First-principles data

Within DFT (r2SCAN), Sr4Ag4Te3SBr4 (space group I4mm) is found to have a cell volume per atom of 27.8 Å^3/atom.
ilmenite-type MgGeO3 (space group R-3) was studied in DFT (LDA), where its calculated widest band gap in the vicinity of the Fermi level equals 4.043 eV and its calculated energy gap between occupied and unoccupied states equals 4.043 eV. Experimentally, MgGeO3 (Pbca) has an optical gap of 5.68 eV (polycrystal, 295 K, diffuse reflectance).
Au4Cu2PbTe8Zr (space group Amm2, no. 38) was studied in HSEsol (remark: doubtful: the cells may differ in a second way, such as a distortion that only some of them made, so their differences needn't come from the stated change), where its electronic density of states near the Fermi level (within about 0.4 eV) equals 0.426 states/eV per atom and its formation energy referenced to the I-42m phases of Au2CuPbTe4 and Au2CuZrTe4 equals 2.078 meV atom⁻¹.
Within r2SCAN+SOC, the (110) face of HfIn4Pd5 (space group P4/mmm, no. 123) (4.7 Å thick) is found to have a calculated band gap of 0.00 eV.
Within optB86b-vdW, the point defect Pd_{Li} in ferroelectric lithium niobate (space group R3c, no. 161) (substituted fraction x = 1/14) is found to have a total spin magnetic moment of the cell of 0.999 Bohr magnetons and a highest spin moment of any atom of 0.734 Bohr magnetons.
Within hybrid DFT (HSE06), Sr substituting for Sc in thortveitite (Sc2Si2O7) (space group C2/m) (1 in 6) is found to have a calculated widest band gap in the vicinity of the Fermi level of 5.695 eV, a calculated energy gap between occupied and unoccupied states of 0.409 eV, a total spin magnetic moment of the cell of 1 Bohr magnetons and a highest spin moment of any atom of 0.284 Bohr magnetons.
The (010) face of FeGeNb (space group Pnma, no. 62) (5.7 Å thick) was studied in DFT (r2SCAN), where its calculated band gap equals 0.00 eV.
Within DFT (r2SCAN), AsGeMgSb (space group I212121, no. 24) is found to have an electron effective mass of 0.08 m_e.